DFT results

## Pd6SiGe2 [P-6]
PBEsol results
calculated density: 10.31 g/cm^3
mean nearest-neighbour (NN) spacing: 2.481 Å
lattice constant a: 6.609 Å
cell length c: 3.456 Å
avg. distance from Ge to its 9 NNs: 2.591 Å
avg. distance from Si to its 9 NNs: 2.528 Å

## MnP-type nickel monosilicide(100), 10.4-Å-thick slab
PBE results
density of states N(E) averaged over approximately E_F ± 0.2 eV: 0.399 states/eV per atom

## hydrophilite (calcium chloride), (010)-oriented surface, 12.8-Å-thick slab
HSE06@PBE results
computed direct band gap: 6.790 eV
expt.: bulk CaCl2 (Pnnm): band gap = 10.5 eV (single crystal, XPS and quantum yield)

## ordered NiGe0.5Si0.5 [Pmc2_1]
LDA (VWN) results
density of states N(E) averaged over approximately E_F ± 0.4 eV: 0.290 states/eV per atom

## gallium(0001) [R-3m], 12.3-Å-thick slab
PBEsol results
surface energy: 0.78 J m⁻²
expt.: Ga (Cmce): mean surface energy = 0.767 J/m² (283 to 293 K)

## cubic barium titanate
PBEsol results
volume: 12.8 Å³ per atom
expt.: volume = 13.14 Å³/atom (298 K, diffraction)

## SnMg2SiO6 [R3]
PBEsol results
conduction-band effective mass: 0.37 m_0

## MoSeTe [P-3m1], 2D form, layer count 2
GLLB-SC results
computed VBM–CBM gap: 1.50 eV

## zinc-blende boron phosphide [F-43m], point defect Si_P, substitution level 1/27
PBE results
substitutional energy: 1.78 eV

## rutile zinc fluoride [P4_2/mnm], point defect F_i×, 24-atom supercell, F-rich conditions
SevenNet-l3i5 (machine-learned potential) results
defect formation enthalpy ΔH_f: 1.23 eV

## CoMoSi(110) [F-43m], 5.9-Å-thick slab
PBEsol results
work function φ: 4.79 eV

## As4P3Br3 [Cm], sheet, 2 layers
LDA results
remark: doubtful
ionisation energy: 5.41 eV

## ordered MnS0.5Se0.5(11-20) [P3m1], 6.0-Å-thick slab
vdW-DF2 results
remark: not the ground state; doubtful
density of states N(E) averaged over approximately E_F ± 0.2 eV: 0.345 states/eV per atom
DOS spin polarization near E_F: 60.08 %

## tetragonal germanium dioxide(001), 8.7-Å-thick slab
HSE06@PBE results
ionisation energy: 8.45 eV

## ordered Ge0.5Si0.5O2 [P2_1]
PBE0@PBE results
computed VBM–CBM gap: 6.88 eV

## ordered Sn0.0625Ge0.0625Si0.875 [P-42m], point defect As_Si (site 5 of 5), substitution level 1/28
PBE results
computed largest eigenvalue gap in the neighborhood of the Fermi level: 0.298 eV
computed electronic gap between occupied and empty levels: 0.000 eV

## Al3Ga2P4As(010) [Cm], 5.8-Å-thick slab
HSE06@PBE results
computed VBM–CBM gap: 1.06 eV

## GaIn2P2As [P3m1], point defect Se_As, substitution level 1/4
PBE results
lattice constant a: 4.195 Å
cell length c: 10.23 Å
⟨d_NN⟩ (dopant site, 4-fold coordination): 2.680 Å
relative change in volume per atom: 1.763 %

## GeSiC2 [R3m]
HSE06@PBE results
computed VBM–CBM gap: 2.28 eV

## Mo3Ti [Pm-3n]
PBEsol results
lattice constant a: 4.984 Å

## SnGe3S6Se2 [P1]
PBEsol results
E_form: -0.31 eV/atom

## ordered Hf0.25Zr0.75O2 [Amm2], point defect V_O× (site 1 of 6), calculated in a cell of 24 atoms
PBEsol results
maximum host-atom displacement Δr_max: 0.145 Å

## InBAlAs3(100) [Imm2], 5.7-Å-thick slab
PBEsol results
surface energy: 0.70 J m⁻²

## ScGaO3 [R32], point defect Ga_Sc×, 40-atom supercell, elemental reference states
PBEsol results
defect formation enthalpy ΔH_f: 4.07 eV

## R8 germanium [R-3], point defect V_Ge× (site 1 of 2), 32-atom supercell, elemental reference states
Tersoff (force field) results
defect formation enthalpy ΔH_f: 3.45 eV

## rock-salt hafnium nitride, point defect N_i×, 32-atom supercell, N-rich conditions
PET-OMat-S (machine-learned potential) results
defect formation enthalpy ΔH_f: 2.84 eV

## orthorhombic GeS [Pnma]
rev-vdW-DF2 results
volume: 20.8 Å³ per atom
expt.: volume = 20.48 Å³/atom (diffraction)

## ZrB2, (11-20) film, about 9 Å thick
PW91 results
density of states N(E) averaged over approximately E_F ± 0.2 eV: 0.435 states/eV per atom

## PtPdCo6Si8 [R3]
r2SCAN results
density of states N(E) averaged over approximately E_F ± 0.4 eV: 0.351 states/eV per atom

## B1 yttrium antimonide
r2SCAN+rVV10 results
density of states N(E) averaged over approximately E_F ± 0.2 eV: 0.118 states/eV per atom

## Ga2InAsSb2 [P3m1], point defect Se_Sb (next to 1 Ga and 3 In), substitution level 1/8
r2SCAN results
density of states N(E) averaged over approximately E_F ± 0.4 eV: 0.116 states/eV per atom

## zinc chloride [R-3m], 2D form, 1L nanosheet
PBE+D3(BJ) results
energy of cleavage: 0.21 J m⁻²